{"compound": "CaNi2Ge2", "space_group": "I4/mmm", "method": "DFT (PBE)", "average DOS within approximately ±0.2 eV of the Fermi level [states/eV per atom]": 0.613}
{"compound": "cubic LaZn intermetallic", "space_group": "Pm-3m", "system": "at 6 GPa", "method": "DFT (PBE)", "average DOS within approximately ±0.2 eV of the Fermi level [states/eV per atom]": 0.945, "Fermi velocity averaged over the Fermi surface [10⁵ m/s]": 4.632}
{"compound": "hexagonal zirconium carbide ZrC2", "space_group": "P6/mmm", "system": "on the lattice of ZrB2", "method": "DFT (PBEsol)", "average DOS within approximately ±0.2 eV of the Fermi level [states/eV per atom]": 0.311, "Fermi velocity averaged over the Fermi surface [10⁵ m/s]": 8.186}
{"compound": "face-centered cubic Ti", "method": "DFT (PBEsol)", "average DOS within approximately ±0.2 eV of the Fermi level [states/eV per atom]": 1.654, "Fermi velocity averaged over the Fermi surface [10⁵ m/s]": 3.551, "direction-averaged Drude plasma frequency [eV]": 6.029, "bulk resistivity × MFP, directional mean [10⁻¹⁶ Ω m²]": 5.263, "experiment": "Ti (P63/mmc): plasma energy = 2.52 eV (Drude fit by eye to infrared optical constants)"}
{"compound": "cubic lanthanum selenide LaSe", "space_group": "Fm-3m", "system": "on the lattice of LaSb", "method": "DFT (PBEsol)", "average DOS within approximately ±0.2 eV of the Fermi level [states/eV per atom]": 0.846, "Fermi velocity averaged over the Fermi surface [10⁵ m/s]": 5.011, "Hill shear modulus [GPa]": 20.73, "Hill-averaged Young's modulus [GPa]": 48.61, "C11 [GPa]": 60.83, "C12 [GPa]": 6.67}
{"compound": "tetragonal AgTi3 intermetallic", "space_group": "I4/mmm", "system": "on the lattice of AgAl3", "method": "DFT (r2SCAN)", "average DOS within approximately ±0.2 eV of the Fermi level [states/eV per atom]": 1.472, "Fermi velocity averaged over the Fermi surface [10⁵ m/s]": 1.876}
{"compound": "tetragonal Ta2WCu intermetallic", "space_group": "P4/mmm", "method": "DFT (r2SCAN)", "average DOS within approximately ±0.2 eV of the Fermi level [states/eV per atom]": 0.842, "Fermi velocity averaged over the Fermi surface [10⁵ m/s]": 3.126, "Hill shear modulus [GPa]": 64.06, "Hill-averaged Young's modulus [GPa]": 175.2, "C11 [GPa]": 318.5, "C12 [GPa]": 205.3}
{"compound": "L12 ZrIr3", "space_group": "Pm-3m", "system": "+3% biaxial strain in the (001) plane, other dimensions held", "method": "revPBE", "average DOS within approximately ±0.2 eV of the Fermi level [states/eV per atom]": 0.795, "Fermi velocity averaged over the Fermi surface [10⁵ m/s]": 4.619, "strain energy [meV per atom]": 50.32, "half-trace of the in-plane stress tensor (compression negative) [GPa]": 15.26}
{"compound": "trigonal tungsten tantalum carbide WTaC2", "space_group": "P3m1", "method": "DFT (LDA)", "average DOS within approximately ±0.2 eV of the Fermi level [states/eV per atom]": 0.611, "Fermi velocity averaged over the Fermi surface [10⁵ m/s]": 3.707}
{"compound": "Rb2WCl6", "space_group": "Fm-3m", "system": "on the lattice of Cs2WCl6", "method": "DFT (LDA)", "average DOS within approximately ±0.2 eV of the Fermi level [states/eV per atom]": 1.056}
{"compound": "Ag2AuGe", "space_group": "F-43m", "system": "on the lattice of Li2AuGe", "method": "PBEsol+D3(BJ)", "average DOS within approximately ±0.2 eV of the Fermi level [states/eV per atom]": 0.232, "Fermi velocity averaged over the Fermi surface [10⁵ m/s]": 9.062}
{"compound": "TiC2", "space_group": "P6/mmm", "method": "DFT (r2SCAN)", "average DOS within approximately ±0.2 eV of the Fermi level [states/eV per atom]": 0.262, "Fermi velocity averaged over the Fermi surface [10⁵ m/s]": 5.778}